DFT results

DSH+SOC gives ZrCoBi (F4̄3m) a calculated energy band gap of 0.8 eV.
HSE06 gives Ag₃C₃N₃TeS₂ (Cm) a crystal density of 3.199 g cm⁻³, a mean nearest-neighbour distance of 1.587 Å, a lattice constant a of 7.760 Å, a lattice parameter b of 13.52 Å, a cell parameter along the c axis of 6.417 Å and an angle β between the conventional lattice vectors a and c of 113.7 degrees.
PBEsol predicts that MgCdHgSnO₄ (Cm) has a volume of 15 Å³ per atom.
PET-OMat-S (machine-learned potential) gives Hf₂FeRh (P4/mmm) a polycrystalline shear modulus in the Voigt-Reuss-Hill approximation of 47.60 GPa, a modulus of elasticity (Hill average) of 130.4 GPa, an elastic stiffness constant C11 of 209.1 GPa, an elastic stiffness constant C12 of 132.9 GPa, an elastic stiffness constant C13 of 149.4 GPa and an elastic stiffness constant C33 of 223.9 GPa.
MACE-MPA-0 (machine-learned potential) predicts that Cr3Si (Pm-3n) has a volume of 11 Å³ per atom. Experimentally, it has a volume of 11.81 Å³/atom (diffraction).
GAM predicts that In₃Ga₂P₂Sb₃ (R3m) has a calculated energy band gap of 0.0 eV.
PBEsol gives BaCrNiAs₂ (I4̄m2) (pressure: 8 GPa) a magnetic moment of 0.4 μB/atom.
LDA predicts that Ti2PtS4Se2 (P3m1) has a density of electronic states g(E) within roughly 0.2 eV on either side of the Fermi level of 0.230 states/eV per atom.
DD-r2SCANH+SOC predicts that BiGaF6 (R-3) (on the lattice of BiInF6) (remark: doubtful: a control may not isolate what it is meant to, or may not be quite as described) has a calculated energy band gap of 7.9 eV.
r²SCAN gives Zr₅Al (Cmmm) a crystal density of 6.124 g cm⁻³, a mean nearest-neighbour distance of 3.099 Å, a lattice constant a of 4.424 Å, a lattice parameter b of 13.45 Å, a cell parameter along the c axis of 4.404 Å and an avg. distance from Zr to its 8 NNs of 3.110 Å.
GLLB-SC gives GaAlAsSb (Pmm2) (pressure: 4.5 GPa) a calculated direct band gap of 0.834 eV.
evGW0@PBEsol predicts that GaAl3As4 (P-4m2) has a calculated direct band gap of 1.931 eV. In the lab, Ga0.25Al0.75As (alloy, F-43m) shows a smallest direct gap of 2.42 eV (300 K, Schottky barrier photoresponse).